{"compound": "ordered CdS0.6Te0.4", "space_group": "No. 119", "method": "PET-OMat-S (machine-learned potential)", "ΔE_f [eV per atom]": -0.5}
{"compound": "Hf2GeSiO8", "space_group": "No. 6", "method": "GGA-PBE", "ΔE_f [eV per atom]": -2.7}
{"compound": "SiGe3", "space_group": "Cmcm", "method": "r²SCAN", "ΔE_f [eV per atom]": 0.0}
{"compound": "BiSbSeTe2", "space_group": "Pm", "method": "optB88-vdW", "ΔE_f [eV per atom]": -0.2}
{"compound": "ordered AgBr0.25Cl0.75", "space_group": "No. 215", "method": "r2SCAN+D3(BJ)", "ΔE_f [eV per atom]": -0.6}
{"compound": "CuNiCo", "space_group": "No. 156", "method": "GGA-PBE", "remark": "doubtful: it includes the strain energy of another functional's geometry", "ΔE_f [eV per atom]": 0.1}
{"compound": "CuNi2I6", "space_group": "C2/m", "system": "sheet, 1 layer", "method": "r2SCAN+rVV10", "remark": "not the ground state; doubtful: it includes the strain energy of another functional's geometry", "ΔE_f [eV per atom]": -0.4}
{"compound": "PdPtSi2", "space_group": "No. 31", "method": "MACE-MPA-0 (machine-learned potential)", "ΔE_f [eV per atom]": -0.6}
{"compound": "wurtzite SiGe", "space_group": "P63mc", "method": "GGA-PBEsol", "ΔE_f [eV per atom]": 0.0}
{"compound": "ScLaSi2O7", "space_group": "No. 5", "method": "r²SCAN", "ΔE_f [eV per atom]": -3.5}
{"compound": "Mg4Si3GeN8", "space_group": "No. 1", "method": "PET-OMat-S (machine-learned potential)", "ΔE_f [eV per atom]": -1.1}
{"compound": "IrCaS3", "space_group": "No. 63", "method": "r²SCAN", "remark": "doubtful: it includes the strain energy of another functional's geometry", "ΔE_f [eV per atom]": -1.1}
{"compound": "GaInAg2Se4", "space_group": "No. 82", "method": "GGA-PBEsol", "remark": "doubtful: it includes the strain energy of another functional's geometry", "ΔE_f [eV per atom]": -0.4}
{"compound": "Al6As3Sb2P", "space_group": "No. 8", "method": "PBE+D4", "ΔE_f [eV per atom]": -0.3}
{"compound": "MoSeTe", "space_group": "No. 186", "method": "LDA", "ΔE_f [eV per atom]": -0.5}
{"compound": "Pt2S2SeTe", "space_group": "No. 8", "method": "GGA-PBE", "remark": "doubtful: it includes the strain energy of another functional's geometry", "ΔE_f [eV per atom]": -0.2}
{"compound": "tantalum nitride", "space_group": "No. 194", "method": "MACE-MPA-0 (machine-learned potential)", "ΔE_f [eV per atom]": -1.1, "lab value": "TaN (phase not stated): formation enthalpy -243.3 kJ/mol (298 K)"}
{"compound": "WZrSi", "space_group": "No. 189", "method": "LAK", "remark": "doubtful: it includes the strain energy of another functional's geometry", "ΔE_f [eV per atom]": -0.5}
{"compound": "GaIn3Se3S", "space_group": "No. 6", "method": "PBE+D3(BJ)", "ΔE_f [eV per atom]": -0.5}
{"compound": "LuGa3", "space_group": "Pm-3m", "method": "MACE-MPA-0 (machine-learned potential)", "ΔE_f [eV per atom]": -0.5, "lab value": "formation enthalpy -209 kJ/mol (high-temperature direct synthesis calorimetry)"}
{"compound": "AlGaB2N4", "space_group": "Amm2", "method": "GGA-PBE", "ΔE_f [eV per atom]": -0.7}
{"compound": "SnSi2S3O3", "space_group": "P1", "method": "GGA-PBE", "remark": "doubtful: it includes the strain energy of another functional's geometry", "ΔE_f [eV per atom]": -1.3}
{"compound": "GaInAsSb", "space_group": "R3m", "method": "PET-OMat-S (machine-learned potential)", "ΔE_f [eV per atom]": -0.1}
{"compound": "CdI2-type titanium ditelluride", "system": "sheet, 1L", "method": "r²SCAN", "remark": "doubtful: it includes the strain energy of another functional's geometry", "ΔE_f [eV per atom]": -0.8}
{"compound": "ZnCdSSe", "space_group": "No. 160", "method": "r²SCAN", "ΔE_f [eV per atom]": -0.8}
{"compound": "AlNbO4", "space_group": "Cmc21", "method": "GGA-PBE", "ΔE_f [eV per atom]": -2.6}
{"compound": "Fe2MoB4", "space_group": "No. 71", "method": "GGA-PBEsol", "ΔE_f [eV per atom]": -0.5}
{"compound": "Ti2HfSnO8", "space_group": "No. 156", "method": "GGA-PBE", "ΔE_f [eV per atom]": -2.6}
{"compound": "zinc-blende GaN", "space_group": "F-43m", "method": "GGA-PBE", "remark": "doubtful: it includes the strain energy of another functional's geometry", "ΔE_f [eV per atom]": -0.6, "lab value": "GaN (P63mc): formation enthalpy -100 kJ/mol"}
{"compound": "barium hydride chloride", "space_group": "No. 129", "method": "PET-OMAD-S (machine-learned potential)", "ΔE_f [eV per atom]": -1.6}
{"compound": "β-silicon nitride", "method": "LDA", "remark": "doubtful: it includes the strain energy of another functional's geometry", "ΔE_f [eV per atom]": -1.4, "lab value": "formation enthalpy -828 kJ/mol, or -1.226 eV/atom (powder, 298.15 K, fluorine combustion calorimetry)"}
{"compound": "bismuth ferrite", "space_group": "No. 161", "method": "r²SCAN", "remark": "not the ground state; doubtful: it includes the strain energy of another functional's geometry", "ΔE_f [eV per atom]": -1.4}